Simulation summary

At the DD-r²SCANH level, the P(S) defect (next to 3 Ca and 3 Sb) in Ca3Sb2S4Te2 (R-3m) (substituted fraction x = 1/16) shows a computed widest DOS gap near the Fermi level EF of 1.245 eV, a computed ε(lowest unoccupied) − ε(highest occupied) of 0.340 eV, a total magnetization of the cell of 1 μB and a maximum atom-resolved spin moment of 0.227 μB. At the PET-OMAD-S (machine-learned potential) level, Ag2S (P212121) shows a formation energy per atom of -0.03 eV atom⁻¹. When Ag2S (α) is measured, the formation enthalpy is -31.8 kJ/mol (298 K). At the HSE12 level, the (010) surface of TlHfS2F (P21/m) (7.3 Å film) shows a computed band gap of 3.50 eV. According to PBEsol, NaLi3H4Se4 (P2) has a mean bond length at the Li site for 4-fold coordination of 2.624 angstrom and a mean bond length at the Na site for 4-fold coordination of 2.828 angstrom. According to PET-OMat-S (machine-learned potential), the (100) surface plane of CaMg5Ag2 (Immm) (7.2 Å thick film) has a specific surface energy of 0.67 J/m². According to r2SCAN, the Au(Ag) defect in Pd2AgSe4 (I41/amd) (substituted fraction x = 1/4) has a substitution energy E_sub of 0.16 eV. At the PBEsol level, Cd2V2O7 (C2/m) shows a volume of 13.9 Å3/atom. Experiment gives Cd2V2O7 (P-1) a volume of 12.79 Å³/atom (296 K, diffraction). At the r2SCAN level, the V(Ga)^{0} defect in RbGaBiH (P3m1) (36 atoms per supercell) shows an avg. 1NN radial relaxation around the defect (+ outward, − inward) of -1.266 angstrom and a largest host-atom relaxation distance of 1.819 angstrom. According to MACE-MPA-0 (machine-learned potential), the Mn(Ge) defect in hexagonal GeSb4Te7 (substituted fraction x = 1/4) (remark: doubtful: it includes the strain energy of another functional's geometry) has a substitution energy E_sub of 0.03 eV. According to HSE06, the Zn(Si) defect in stannite-type Cu2HgSiTe4 (substituted fraction x = 1/4) (remark: doubtful: it includes the strain energy of another functional's geometry) has a substitution energy E_sub of 0.30 eV. At the SevenNet-l3i5 (machine-learned potential) level, the Cu(Fe) defect (site 2 of 3) in Fe3Co (C2/m) (substituted fraction x = 1/24) (remark: doubtful: it relaxed to a cell whose proportions differ from the given one's by over 8%) shows a substitution energy E_sub of 0.34 eV. According to vdW-DF3-opt1, Ca2Au3Zn6 (P-62m) has a computed band gap of 0.00 eV. At the r²SCAN+rVV10 level, VPt4SSe9 (P3m1) shows an electronic density of states near the Fermi level (within about 0.4 eV) of 0.291 states/eV per atom, a spin polarization near the Fermi level of 54.92 % and a maximum atom-resolved spin moment of 1.651 μB. According to PBEsol, the Va(Ta)^{0} defect in Ta2VO6 (C2/m) (36 atoms per supercell) has a computed ε(lowest unoccupied) − ε(highest occupied) of 0.082 eV. At the HSE06 level, the Zn(Al) defect (next to 1 As and 3 P) in In2AlPAs2 (P3m1) (substituted fraction x = 1/8) shows a computed widest DOS gap near the Fermi level EF of 1.123 eV and a computed ε(lowest unoccupied) − ε(highest occupied) of 0.000 eV. According to r2SCAN, Ge2ZnO2BrCl (P-1) (remark: doubtful: it includes the strain energy of another functional's geometry) has an alloy formation enthalpy from the C2/m parent compounds Ge2ZnO2Cl2 and Ge2ZnO2Br2 of 0.449 meV/atom. According to r²SCAN+rVV10, FeCoNi3 (I4mm) has a volume of 10.7 Å3/atom. According to HSE06, the C(i)^{0} defect in Au4Al3 (I4/mmm) (35 atoms per supercell) has an electronic density of states near the Fermi level (within about 0.4 eV) of 0.192 states/eV per atom. According to r2SCAN, the (110) surface of HfCu2In (Fm-3m) (4.5 Å film) has a specific surface energy of 1.47 J/m². According to LDA, the V(N)^{0} defect (site 4 of 6) in In2AlN3 (P3m1) (36-atom cell, chemical potentials of the pure elements) (remark: doubtful: it includes the strain energy of another functional's geometry) has a formation energy E_f of 2.93 eV. At the PBEsol level, the Ni(Nb) defect in NbAu2 (P6/mmm) (substituted fraction x = 1/9) (remark: doubtful) shows a substitution energy E_sub of 1.79 eV. According to HSE06, Sc2AlNbO7 (Cm) has a computed band gap of 5.89 eV. At the r2SCAN level, the O(i)^{0} defect in MgRh2Al (Fm-3m) (32 atoms per supercell) shows a largest host-atom relaxation distance of 0.377 angstrom. According to SevenNet-0 (machine-learned potential), the (10-10) surface plane of RhNiP (P-62m) (10.2 Å thick film) has a specific surface energy of 1.01 J/m². According to HISS, the (010) surface plane of MgHgS2 (Cm) (5.7 Å thick film) has a computed min. direct gap of 3.609 eV. According to rev-vdW-DF2, a free-standing 2D crystal of FeCoPI (Pmm2) (2-layer stack) has a cleavage energy of 0.62 J/m². According to HSE06, the V(C)^{0} defect in Lu5Ge3C (P63/mcm) (36 atoms per supercell) has an electronic density of states near the Fermi level (within about 0.4 eV) of 0.213 states/eV per atom. According to r2SCAN, YZnIn6 (P4/mmm) has an electronic density of states near the Fermi level (within about 0.4 eV) of 0.458 states/eV per atom. According to r2SCAN, the (111) surface of Pd6BBi2 (Fm-3m) (9.6 Å film) (remark: doubtful) has an electronic density of states near the Fermi level (within about 0.2 eV) of 0.498 states/eV per atom. At the PBEsol level, the (11-20) surface plane of CoCuSnBi (P3m1) (4.1 Å thick film) shows a vacuum work function of 4.23 eV. At the LDA level, the Sn(Bi) defect in YTl2BiS4 (P2/m) (substituted fraction x = 1/4) shows a substitution energy E_sub of 0.19 eV. At the HSE06 level, Sc4AsSe3 (I4/mmm) shows an electronic density of states near the Fermi level (within about 0.4 eV) of 0.369 states/eV per atom.